First-principles data

Within HSE06, ScSH [P-6m2] is found to have a calculated bandgap energy of 1.7 eV.
Experiment gives Ba2BiNbO6 (double perovskite, R-3) a band gap of 2.8 eV (film, 300 K, UV-vis-NIR absorption). Within HISS, barium bismuth niobium oxide (Ba2BiNbO6) [R-3, #148] is found to have a calculated bandgap energy of 3.7 eV.